DFT results

CuMgPd₂ (space group P4/mmm, tetragonal) by PET-OMat-S (machine-learned potential) → compression modulus 119 GPa
NbRu₄Y₃ (space group P4/mmm, tetragonal) by TM → formation energy per atom -0.27 eV per atom
CHfZr₃ (space group Pm-3m, cubic) by DFT-r2SCAN (remark: without LO-TO splitting) → highest optical phonon frequency at Γ 492 cm^-1
BaGe₂RuZn (space group I-4m2, tetragonal) by DFT-HSE06 → compression modulus 55 GPa
BaGaInMg₂ (space group I4mm, tetragonal) by DFT-r2SCAN → volume per atom 27.8 Å^3/atom
RhScTi (space group P-62m, hexagonal) by r²SCAN+SOC → volume per atom 18.0 Å^3/atom
Ga₃InN₄ (space group R3m, rhombohedral), shear strain of +1.5% between the [1-100] and [11-20] directions by DFT-PBEsol → elastic strain energy 0.851 meV per atom, τ 1.470 GPa
AlAs₂Ga₂P (space group I-4m2, tetragonal), +3% axial strain along [100] at fixed cross-section by GFN1-xTB (tight binding) → elastic strain energy 6.556 meV per atom, σ (uniaxial, tension positive) 3.007 GPa
AsCsNa₂ (space group Fm-3m, cubic) by PBEsol+D3 → computed lowest direct bandgap 0.616 eV
K2PtSe2 (space group Immm) by DFT-HSE06 → computed lowest direct bandgap 2.617 eV
AgInMn₂Te₄ (space group I-42m, tetragonal) by PBEsol+SOC → magnetic moment per atom 0.00 μB/atom
Ca4Co2NiPtN4 (space group Fmmm) by MACE-MPA-0 (machine-learned potential) → shear sound speed (polycrystalline) 3.075 km s⁻¹, Debye temperature derived from elastic moduli 410.2 K
cubic GaN, under uniaxial strain of +2.25% in the [111] direction by WC → elastic strain energy 6.370 meV per atom, σ (uniaxial, tension positive) 7.919 GPa
zinc-blende CoN, at 9 GPa by MACE-MPA-0 (machine-learned potential) (remark: without LO-TO splitting) → highest optical phonon frequency at Γ 310 cm^-1
rock-salt ScN (space group Fm-3m), +3% uniaxial strain along [111] by DFT-HSE06 → computed band gap 0.86 eV [experimental value: unstrained ScN (rock salt, Fm-3m): band gap 1.2 eV (ARPES)]
AuHfSnZr₅ (space group Pmm2, orthorhombic) by DFT-PBEsol → isotropic aggregate V_P 4.689 km s⁻¹, shear sound speed (polycrystalline) 2.627 km s⁻¹, Debye temperature derived from elastic moduli 317.1 K